Calculated properties

tetragonal Na2FrAsTe4 (space group I-42m) was studied in r²SCAN+D3(BJ), where its average volume per atom equals 39.3 Å³/atom.
Ag3In2GaTe6 (space group C2) was studied in DFT (PBEsol), where its average volume per atom equals 31.9 Å³/atom.
Within r2SCAN meta-GGA, rhombohedral YGa3N4 (space group R3m) is found to have an average volume per atom of 12.9 Å³/atom.
MgCa3O4 (space group Pmmm) was studied in MACE-MPA-0 (machine-learned potential), where its average volume per atom equals 13.1 Å³/atom.
monoclinic In2Cu2STeSe2 (space group C2) was studied in DFT-LDA, where its average volume per atom equals 23.8 Å³/atom.
Within r2SCAN meta-GGA, YAP (AlYO3) (pressure: 9 GPa) is found to have an average volume per atom of 9.8 Å³/atom. In the lab, AlYO3 (P63/mmc) at ambient pressure shows a volume of 12.34 Å³/atom (diffraction).
Within GFN1-xTB (tight binding), monoclinic AlGaP2 (space group Cm) is found to have an average volume per atom of 21.9 Å³/atom.
monoclinic HgTi2Cl4 (space group C2/m) was studied in rVV10, where its average volume per atom equals 24.9 Å³/atom.